DFT results

[DFT (PBE)] beta-TaNO: effective mass of electrons = 0.81 m_0
[EAM (force field)] Fe2Co2Ni3 (space group I4mm, tetragonal): elastic stiffness coefficient c44 = 107.8 GPa
[r2SCAN meta-GGA] InI3O9 (space group P63): calculated smallest valence-to-conduction band gap at the same k-point = 3.462 eV
[PET-OMat-S (machine-learned potential)] Ta2W2Mo (space group I4mm, tetragonal), +1% biaxial strain parallel to (001): volume = 17.0 A^3/atom
[DFT (PBEsol)] La2Ru3Fe3Si4 (space group P2/m, monoclinic), uniaxial strain ∥ [010]: -1.5% (remark: doubtful): elastic strain energy = 1.907 meV atom⁻¹
[DFT (PBEsol)] Ti2YScO6 (space group P3m1), at 6 GPa: D(E) averaged from about 0.2 eV below to about 0.2 eV above E_F = 0.431 states/eV per atom, near-E_F spin polarization = 85.56 %, highest spin moment of any atom = 0.662 μB
[DFT-LDA] ZrPtS4 (space group P2/m, monoclinic), uniaxially strained by +3% along [001], zero transverse strain: calculated smallest valence-to-conduction band gap at the same k-point = 0.745 eV
[r2SCAN meta-GGA] In2GaAlO6 (space group P-6m2) (remark: doubtful: it includes the strain energy of another functional's geometry): formation enthalpy = -2.23 eV atom⁻¹
[AM05] TlCu2Br3 (space group Cmcm): frequency of the lowest Γ-point optical mode (negative values denote imaginary frequencies) = 20.65 cm-1
[PET-MAD-S 1.6 (machine-learned potential)] NaLuAl4 (space group Pm, monoclinic) (remark: doubtful: it relaxed to a cell whose proportions differ from the given one's by over 8%): formation enthalpy = 0.01 eV atom⁻¹
[DFT (PBEsol)] Pd4Se3S5 (space group R3): volume = 17.8 A^3/atom
[PET-OMat-S (machine-learned potential)] Cr3Si-type Nb3Sb, uniaxial strain ∥ [001]: -1.6%: elastic strain energy = 2.436 meV atom⁻¹, axial stress under uniaxial loading (tensile positive) = -2.773 GPa
[DFT-LDA] MnFePd3Ni3 (space group Amm2, orthorhombic): net magnetization = 1.16 Bohr magnetons per atom
[HSE03] CsNdTi2O6 (space group P4/mmm): highest spin moment of any atom = 2.837 μB
[DFT (PBE)] beta-tin monotelluride: volume = 32.7 A^3/atom [experiment: volume = 31.11 Å³/atom (diffraction)]
[DFT (PBEsol)] FeNiN (space group P4/mmm), +1.5% biaxial strain in the (001) plane, other dimensions held: D(E) averaged from about 0.2 eV below to about 0.2 eV above E_F = 0.744 states/eV per atom, Fermi-surface average of v_F = 2.679 10⁵ m/s, near-E_F spin polarization = -10.44 %, highest spin moment of any atom = 2.197 μB, elastic strain energy = 7.021 meV atom⁻¹, direction-averaged in-plane stress σ_ip (positive for tension) = 7.775 GPa
[GFN1-xTB (tight binding)] lonsdaleite-type elemental tin: elastic stiffness coefficient c44 = 17.67 GPa, Hill-averaged Poisson ratio = 0.338, calculated Vickers hardness (empirical relation) = 3.165 GPa, polycrystalline P-wave velocity = 3.876 km/s, polycrystalline shear wave velocity = 1.916 km/s, elastic Debye temperature θ_D = 196.7 K [experiment: Sn (I41/amd): Poisson's ratio = 0.33 (293 K, annealed), Vickers hardness = 0.05 GPa, transverse speed of sound = 1.67 km/s (polycrystal, 295 K); Sn (phase not stated): longitudinal speed of sound = 3.32 km/s (plate (bulk) velocity); Sn (white, I41/amd): Debye temperature = 199 K (calorimetric)]
[DFT (PBEsol)] CuIn2Sn2 (space group C2/c, monoclinic): volume = 22.9 A^3/atom
[MACE-MPA-0 (machine-learned potential)] LSAO (space group I4mm, tetragonal): formation enthalpy = -3.31 eV atom⁻¹
[DFT (PBE)] HFeS2 (space group Cmcm, orthorhombic), at a pressure of 9 GPa (remark: doubtful): volume = 12.9 A^3/atom
[DFT (PBE)] CuAlSSe (space group R3m, rhombohedral), -0.75% biaxial strain parallel to (11-20): volume = 20.7 A^3/atom
[SCAN] gallium monotelluride, ultrathin sheet (remark: without LO-TO splitting): highest optical phonon frequency at Γ = 290 cm-1
[DFT (PBE)] ZrSn2S6, ultrathin sheet, biaxial in-plane strain ε = +1%: calculated E_g = 0.92 eV
[optB88-vdW] HfSiC2 (space group R3m, rhombohedral): calculated smallest valence-to-conduction band gap at the same k-point = 1.305 eV
[PET-OMat-S (machine-learned potential)] Zn5S2Se2Te (space group I-4m2, tetragonal): frequency of the lowest Γ-point optical mode (negative values denote imaginary frequencies) = 47.16 cm-1
[SCAN] carbon, ultrathin sheet, uniaxially strained in-plane by +1.2%, normal to a shortest lattice vector: EA = 4.26 eV
[PET-OMat-S (machine-learned potential)] Al6N5Sb (space group P3m1, trigonal): formation enthalpy = -1.12 eV atom⁻¹
[PBE+D3(BJ)] HfSnSSe3 (space group P3m1, trigonal), (0001)-plane biaxial strain: +3%, cell clamped out of plane: elastic strain energy = 18.20 meV atom⁻¹, direction-averaged in-plane stress σ_ip (positive for tension) = 3.822 GPa
[PBEsol+SOC] TiVC2 (space group R-3m, rhombohedral): calculated E_g = 0.00 eV
[DFT (PBEsol)] Fe2Co3Ni3 (space group Fmmm, orthorhombic), uniaxially strained by -4.5% along [010], zero transverse strain: average nearest-neighbor distance ⟨d_NN⟩ = 2.404 angstrom, d_min(Fe–first shell) = 2.404 angstrom, maximum first-shell Fe–neighbour separation r_max = 2.464 angstrom
[EAM (force field)] Co3PdNi3 (space group R3, rhombohedral): frequency of the lowest Γ-point optical mode (negative values denote imaginary frequencies) = 137.0 cm-1
[DFT-LDA] CuNi2AgAl4 (space group P4/mmm, tetragonal): D(E) averaged from about 0.2 eV below to about 0.2 eV above E_F = 0.223 states/eV per atom